Simulation summary

PET-MAD-S 1.6 (machine-learned potential) predicts that Bi1 F6 Ga1 in R-3 has a formation energy of -2.74 eV atom⁻¹.
PBEsol+D3(BJ) predicts that BaMgOS in P63mc has a formation energy of -2.40 eV atom⁻¹.
PET-OMat-S (machine-learned potential) predicts that Ag3 Bi6 Ni2 Pt1 in R-3 has a formation energy of -0.04 eV atom⁻¹.
DFT-r2SCAN predicts that Ca1 Se2 Zn1 in R-3m has a formation energy of -1.36 eV atom⁻¹.
DFT-PBEsol gives Ca2 La1 S3 in P-3m1 a formation energy of -2.20 eV atom⁻¹.
MACE-MPA-0 (machine-learned potential) predicts that Ca2Pd3Ag in R-3m has a formation energy of -0.63 eV atom⁻¹.
AM05 gives Ag1 Au2 Ga2 Lu1 in P-3m1 a formation energy of -0.49 eV atom⁻¹.
In experiments on CuInS2 (I-42d), the formation enthalpy is -221.7 kJ/mol. PET-MAD-S 1.6+D3(BJ) (machine-learned potential) predicts that CuAu-type CuInS2 has a formation energy of -0.69 eV atom⁻¹.